DFT results

At the DFT-PBEsol level, cubic CaZn7O12 (Im-3, No. 204) shows an a of 7.426 angstrom, a density ρ of 5.593 g/cm3 and a nearest-neighbor distance averaged over all atoms of 1.955 angstrom.
According to DFT-PBEsol, YMnFeSi2 (F222) (at 12 GPa) has an a of 5.311 angstrom, a lattice parameter b of 9.757 angstrom, a lattice constant c of 16.02 angstrom, a density ρ of 6.140 g/cm3, a nearest-neighbor distance averaged over all atoms of 2.376 angstrom and a minimum first-shell distance around Fe of 2.238 angstrom.
According to HSE06+D3, tetragonal osmium tetroxide (I-42m, No. 121) (at 4 gigapascals) has an a of 4.227 angstrom, a lattice constant c of 7.821 angstrom, a density ρ of 6.043 g/cm3, a nearest-neighbor distance averaged over all atoms of 1.698 angstrom, a minimum first-shell distance around O of 1.698 angstrom and a d_max from O to its first coordination shell of 1.698 angstrom. As measured, OsO4 (monoclinic, C2/c) at ambient pressure has a density of 5.1 g/cm³ (calculated from X-ray cell, X-ray diffraction).
According to DFT-PBEsol, orthorhombic CrMnAs2 (Pmn21, No. 31) (under biaxial strain of -0.5% in the (100) plane) has an a of 3.261 angstrom, a lattice parameter b of 5.535 angstrom, a lattice constant c of 6.080 angstrom, a density ρ of 7.772 g/cm3, a nearest-neighbor distance averaged over all atoms of 2.353 angstrom and a minimum first-shell distance around Cr of 2.351 angstrom.
At the DFT-r2SCAN level, cubic BaSrAgBi (F-43m, No. 216) (under biaxial strain of -1% in the (111) plane) shows an a of 8.202 angstrom, a density ρ of 6.524 g/cm3, a nearest-neighbor distance averaged over all atoms of 3.533 angstrom, a minimum first-shell distance around Sr of 3.527 angstrom, a d_max from Sr to its first coordination shell of 3.625 angstrom and an out-of-plane strain normal to (111) of 0.868 %.
At the DFT-PBEsol level, rhombohedral Sb4MnSe8 (R-3m, No. 166) (under biaxial strain of +1.6% in the (0001) plane) shows an a of 7.908 angstrom, a lattice constant c of 18.24 angstrom, a density ρ of 5.918 g/cm3, a nearest-neighbor distance averaged over all atoms of 2.704 angstrom, a minimum first-shell distance around Sb of 2.815 angstrom and a d_max from Sb to its first coordination shell of 2.894 angstrom.
At the DFT-r2SCAN level, Ta5Mn4Ni (P4/mmm) (at 12 GPa) shows an a of 3.009 angstrom, a lattice constant c of 14.99 angstrom, a density ρ of 14.47 g/cm3, a nearest-neighbor distance averaged over all atoms of 2.597 angstrom, a minimum first-shell distance around Ta of 2.586 angstrom and a d_max from Ta to its first coordination shell of 2.613 angstrom.
At the r²SCAN+D3(BJ) level, monoclinic C5H8F4N2O (C2/c, No. 15) (under biaxial strain of -0.75% in the (001) plane) shows an a of 10.05 angstrom, a lattice parameter b of 10.45 angstrom, a lattice constant c of 6.834 angstrom, a density ρ of 1.814 g/cm3, a nearest-neighbor distance averaged over all atoms of 1.228 angstrom and a minimum first-shell distance around N of 1.410 angstrom. In the lab, C5H8F4N2O (C2/c) shows a = 10.33, b = 10.607, c = 6.864 Å (93 K, on the paper's own axes).
At the DFT-PBEsol level, tetragonal CrPt9Ag2 (P4/mmm, No. 123) (AFM stacking of FM (001) layers) shows an a of 3.911 angstrom, a lattice constant c of 11.74 angstrom, a density ρ of 18.71 g/cm3 and a nearest-neighbor distance averaged over all atoms of 2.732 angstrom.
At the r²SCAN+D3(BJ) level, monoclinic C16H8Br8GaS4Se8 (C2/c, No. 15) shows an a of 38.40 angstrom, a lattice parameter b of 7.151 angstrom, a lattice constant c of 13.04 angstrom, a density ρ of 3.283 g/cm3, a nearest-neighbor distance averaged over all atoms of 1.565 angstrom and a conventional unit cell angle β of 109.4 °. Experimentally, C16H8Br8GaS4Se8 (C2/c) has a = 38.506, b = 7.214, c = 13.084 Å (293 K, X-ray diffraction, on the paper's own axes).
At the DFT-r2SCAN level, tetragonal Ta8Nb2MoW (I4/mmm, No. 139) shows an a of 4.633 angstrom, a lattice constant c of 19.73 angstrom, a density ρ of 15.00 g/cm3 and a nearest-neighbor distance averaged over all atoms of 2.814 angstrom.
According to DFT-PBEsol, tetragonal Li4ZrS4 (I-42m, No. 121) has an a of 5.983 angstrom, a lattice constant c of 10.78 angstrom, a density ρ of 2.128 g/cm3 and a nearest-neighbor distance averaged over all atoms of 2.425 angstrom.
At the DFT-r2SCAN level, Mn3Fe2Co2 (Fmmm) (+1.6% uniaxial strain along [001]) shows an a of 2.952 angstrom, a lattice parameter b of 4.191 angstrom, a lattice constant c of 29.18 angstrom, a density ρ of 7.256 g/cm3, a nearest-neighbor distance averaged over all atoms of 2.473 angstrom and a minimum first-shell distance around Co of 2.426 angstrom.
According to HSE06+D3, monoclinic C9H4BrN3S2 (P21/c, No. 14) has an a of 4.626 angstrom, a lattice parameter b of 20.86 angstrom, a lattice constant c of 10.73 angstrom, a density ρ of 1.916 g/cm3, a nearest-neighbor distance averaged over all atoms of 1.291 angstrom and a conventional unit cell angle β of 93.23 °. When it is measured, a = 4.647, b = 20.92, c = 10.636 Å (single crystal, 293 K, single-crystal X-ray diffraction, on the paper's own axes).
According to DFT-r2SCAN, trigonal La3In2Ga (P-3m1, No. 164) (under biaxial strain of +0.8% in the (11-20) plane) has an a of 5.530 angstrom, a lattice constant c of 6.824 angstrom, a density ρ of 6.621 g/cm3, a nearest-neighbor distance averaged over all atoms of 3.339 angstrom, a minimum first-shell distance around In of 3.347 angstrom and a d_max from In to its first coordination shell of 3.971 angstrom.
According to DFT-PBEsol, Sn3Si2C3 (Fmm2) (remark: doubtful) has an a of 6.474 angstrom and a lattice constant c of 11.16 angstrom.
According to DFT-PBEsol, Pb4Zn3Te7 (R3m) has an a of 4.282 angstrom, a lattice constant c of 75.26 angstrom, a density ρ of 7.996 g/cm3 and a nearest-neighbor distance averaged over all atoms of 3.004 angstrom.
According to DFT-r2SCAN, an isolated sheet of Nb2S3Te (-0.8% uniaxial strain along the shortest lattice vector) has an a of 3.410 angstrom, a lattice parameter b of 5.964 angstrom, a nearest-neighbor distance averaged over all atoms of 2.523 angstrom, a distance between the outermost atomic planes of 3.510 angstrom, a minimum first-shell distance around S of 2.455 angstrom and a d_max from S to its first coordination shell of 2.497 angstrom.
According to HSE06+D3, trigonal InGa2TeSe2 (P3m1, No. 156) (at 1.5 gigapascals) has an a of 3.916 angstrom, a lattice constant c of 24.33 angstrom, a density ρ of 5.546 g/cm3, a nearest-neighbor distance averaged over all atoms of 2.551 angstrom, a minimum first-shell distance around Se of 2.500 angstrom and a d_max from Se to its first coordination shell of 2.606 angstrom.
According to DFT-r2SCAN, monoclinic VTi5C6 (C2/m, No. 12) (under biaxial strain of -0.75% in the (100) plane) has an a of 5.277 angstrom, a lattice parameter b of 9.053 angstrom, a lattice constant c of 5.226 angstrom, a density ρ of 5.105 g/cm3, a nearest-neighbor distance averaged over all atoms of 2.124 angstrom and a minimum first-shell distance around C of 2.112 angstrom.
According to DFT-r2SCAN, orthorhombic Nb2WMo4 (Fmm2, No. 42) (at 2 gigapascals) has an a of 3.182 angstrom, a lattice parameter b of 4.511 angstrom, a lattice constant c of 31.52 angstrom, a density ρ of 11.06 g/cm3, a nearest-neighbor distance averaged over all atoms of 2.731 angstrom and a minimum first-shell distance around W of 2.715 angstrom.
At the DFT-r2SCAN level, Ti6IrBi (Pm-3) (at 1.5 GPa) shows an a of 5.117 angstrom, a density ρ of 8.532 g/cm3, a nearest-neighbor distance averaged over all atoms of 2.514 angstrom, a minimum first-shell distance around Ir of 2.826 angstrom, a d_max from Ir to its first coordination shell of 2.826 angstrom and a volume strain εV of -1.015 %.
At the DFT-r2SCAN level, rhombohedral KYIn2Cl6 (R3, No. 146) (ordering with R3 symmetry, 60% of pairs unlike) shows an a of 7.747 angstrom, a lattice constant c of 19.18 angstrom, a density ρ of 2.849 g/cm3 and a nearest-neighbor distance averaged over all atoms of 2.787 angstrom.
According to DFT-r2SCAN, monoclinic Sr3Zn4Si2 (C2/m, No. 12) has an a of 11.71 angstrom, a lattice parameter b of 4.313 angstrom, a lattice constant c of 8.779 angstrom, a density ρ of 4.428 g/cm3, a nearest-neighbor distance averaged over all atoms of 2.750 angstrom and a conventional unit cell angle β of 100.9 °.
According to DFT-r2SCAN, wolframite-type manganese molybdate (under biaxial strain of -2.25% in the (001) plane) has an a of 4.649 angstrom, a lattice parameter b of 5.602 angstrom, a lattice constant c of 5.043 angstrom, a density ρ of 5.434 g/cm3, a nearest-neighbor distance averaged over all atoms of 1.872 angstrom and an out-of-plane strain normal to (001) of 1.761 %. In experiments on unstrained MnMoO4 (α, C2/m), the density is 4.05 g/cm³ (297 K, pycnometry).
According to DFT-r2SCAN, tetragonal ZnGaAlS4 (I-4, No. 82) (at 0.5 gigapascals) has an a of 5.283 angstrom, a lattice constant c of 10.36 angstrom, a density ρ of 3.334 g/cm3, a nearest-neighbor distance averaged over all atoms of 2.272 angstrom, a minimum first-shell distance around S of 2.258 angstrom and a d_max from S to its first coordination shell of 2.336 angstrom.
According to DFT-HSE06, Fr2AsOF5 (I4mm) (at 4.5 GPa) has an a of 6.070 angstrom, a lattice constant c of 9.224 angstrom, a density ρ of 6.174 g/cm3, a nearest-neighbor distance averaged over all atoms of 2.047 angstrom, a d_max from As to its first coordination shell of 1.799 angstrom and a volume strain εV of -16.73 %.
At the DFT-r2SCAN level, LaFeO3 (Imma) (+1.6% biaxial strain in the (001) plane) shows an a of 5.626 angstrom, a lattice parameter b of 7.998 angstrom, a lattice constant c of 5.546 angstrom, a density ρ of 6.461 g/cm3, a nearest-neighbor distance averaged over all atoms of 2.091 angstrom and a minimum first-shell distance around La of 2.358 angstrom. In experiments on unstrained LaFeO3 (orthorhombic perovskite, Pbnm, Pnma), the density is 6.705 g/cm³ (powder, XRD Rietveld refinement).
At the DFT-r2SCAN level, trigonal Pb2H3Br (P-3m1, No. 164) shows an a of 4.152 angstrom, a lattice constant c of 7.208 angstrom, a density ρ of 7.673 g/cm3 and a nearest-neighbor distance averaged over all atoms of 2.434 angstrom.
According to DFT-PBEsol, orthorhombic MnFe5PtPd (Amm2, No. 38) has an a of 3.136 angstrom, a lattice parameter b of 8.069 angstrom, a lattice constant c of 7.975 angstrom, a density ρ of 10.46 g/cm3 and a nearest-neighbor distance averaged over all atoms of 2.528 angstrom.
According to r²SCAN+D3(BJ), triclinic C16H4Cl4N4 (P-1, No. 2) (under biaxial strain of +1% in the (001) plane) has an a of 5.811 angstrom, a lattice parameter b of 6.187 angstrom, a lattice constant c of 10.23 angstrom, a density ρ of 1.861 g/cm3, a nearest-neighbor distance averaged over all atoms of 1.318 angstrom and a minimum first-shell distance around N of 1.293 angstrom.
According to DFT-PBEsol, trigonal IrCo4Ag3 (P3m1, No. 156) has an a of 2.665 angstrom, a lattice constant c of 17.32 angstrom, a density ρ of 11.71 g/cm3 and a nearest-neighbor distance averaged over all atoms of 2.520 angstrom.